* orthorhombic TiNiSi (Pnma), under uniaxial strain of -1% in the [100] direction: PBEsol average volume per atom 13 A^3/atom [lab value: unstrained TiNiSi (Pnma): volume = 13.19 Å³/atom (diffraction)]
* Hg2GeSe4 (I-42m): evGW0@r2SCAN strong-absorption onset (α = 10 μm⁻¹) 2.524 eV, reflectance R at λ = 589 nm 26.93 %, real refractive index (589 nm) 3.133, imaginary part of the refractive index at 589 nm 0.261, real refractive index (193 nm) 2.025, imaginary part of the refractive index at 193 nm 1.664
* Sr2AgAuBi2 (P-4m2): LDA (remark: doubtful: it includes the strain energy of another functional's geometry) formation energy -0.7 eV/atom
* Cs2KYBr6 (P4/mmm), P4/mmm order with 33% unlike pairs: HSE06 average volume per atom 42 A^3/atom
* Ba2ReNiO6 (Fm-3m): PBEsol theoretical bandgap 0.0 eV
* Y2H2BrI3 (P-3m1), P-3m1 chemical order, 5% hetero-pairs: r2SCAN+D3(BJ) formation energy -1.7 eV/atom
* Fe3Pt (P2/m): PET-OMat-S (machine-learned potential) (remark: without LO-TO splitting) highest Γ-point phonon frequency 268 cm⁻¹
* Sc3ZnS (Cmcm): PBEsol formation energy -1.0 eV/atom
* Na2NiO2 (Immm), biaxially strained by -1.5% in the (100) plane: MACE-MPA-0 (machine-learned potential) average volume per atom 13 A^3/atom [lab value: unstrained Na2NiO2 (Cmc21): volume = 11.84 Å³/atom (diffraction)]
* In3GaP3Sb (Amm2): M08-HX theoretical bandgap 2.9 eV
* LiPtSn (F-43m): HSE06 single-crystal elastic constant C44 12.64 GPa, Voigt-Reuss-Hill Poisson ratio ν_VRH 0.429, longitudinal sound speed in the polycrystalline material 3.386 km s⁻¹, transverse wave speed c_T in a polycrystalline solid 1.196 km s⁻¹, θ_D from the mean sound velocity 150.6 K
* Ag3TlZrS4 (P-43m): BEEF-vdW electron effective mass 0.52 m_0
* Cd4Be3S6Se (R3m): r2SCAN harmonic mean of the directional hole effective masses 0.590 m_0
* Ti2Pd4Ni2B (I4/mmm): BEEF-vdW density of states N(E) averaged over approximately E_F ± 0.2 eV 1.450 states/eV per atom, electron spin polarization in an energy window around E_F 61.32 %, maximum local spin moment 0.777 Bohr magnetons
* SrMnWO6 (P312): MACE-MPA-0 (machine-learned potential) lowest zone-center optical phonon frequency (negative if imaginary) 94.13 cm⁻¹
* CuAu-ordered InAlAs2 (P-4m2), at 2 GPa: r2SCAN electron effective mass 0.10 m_0
* laitakarite (Bi4Se3), under uniaxial strain of +1.2% in the [11-20] direction: vdW-DF3-opt2 average volume per atom 31 A^3/atom [lab value: unstrained Bi4Se3 (R-3m): volume = 30.08 Å³/atom (diffraction)]
* NbRh (P2/m): SCAN formation energy -0.5 eV/atom
* α-CO (P213): rev-vdW-DF2 theoretical E_g (direct) 5.818 eV
* Ti2Re2S3Te5 (P3m1): rVV10 average volume per atom 24 A^3/atom
* ZrMnRh2 (P4/mmm): SevenNet-l3i5 (machine-learned potential) incompressibility 172 GPa
* MnRh2WO8 (Cmmm), biaxially strained by -3.6% in the (100) plane: r2SCAN net magnetic moment μ 0.3 Bohr magnetons per atom
* Y2AlInN4 (Cmmm): PBEsol harmonic mean of the directional hole effective masses 0.441 m_0
* PbAg2SnS4 (I222): AM05 (remark: doubtful: it relaxed to a cell whose proportions differ from the given one's by over 8%) theoretical E_g (direct) 0.570 eV
* Mg2Cd2S3Te (R3m): MACE-MPA-0+D3(BJ) (machine-learned potential) incompressibility 49 GPa
* CaCoSb2 (P4/nmm): PBEsol+DMFT maximum long-time d-shell magnetic moment in the paramagnetic phase 0.389 Bohr magnetons, largest equal-time local magnetic moment of any d shell 1.393 Bohr magnetons, effective mass enhancement 1.538
* B3P2As (P3m1): LDA (VWN) theoretical E_g (direct) 2.618 eV
* VRu3 (Pm-3m): PBEsol single-crystal elastic constant C44 200.4 GPa, Voigt-Reuss-Hill Poisson ratio ν_VRH 0.287, longitudinal sound speed in the polycrystalline material 6.780 km s⁻¹, transverse wave speed c_T in a polycrystalline solid 3.707 km s⁻¹, θ_D from the mean sound velocity 519.9 K
* MgHg2Be2Te5 (R3m), at 4 GPa: PBEsol average volume per atom 27 A^3/atom
* Mo2Al3 (I4/mmm), pressurized to 6 GPa: PBEsol+DMFT maximum long-time d-shell magnetic moment in the paramagnetic phase 0.100 Bohr magnetons, largest equal-time local magnetic moment of any d shell 1.734 Bohr magnetons, effective mass enhancement 1.105
* In3Ga5As7Sb (Pm), on the lattice of In3Ga5P7Sb: r2SCAN reflectance R at λ = 589 nm 35.77 %, real refractive index (589 nm) 3.924, real refractive index (193 nm) 1.310, imaginary part of the refractive index at 193 nm 2.708
* In2Te3 (Cmc2_1), +1% equibiaxial strain in (001), other strain components zero: PBEsol+D3 theoretical E_g (direct) 0.396 eV [lab value: unstrained In2Te3 (F-43m): smallest direct gap = 1.14 eV (298 K)]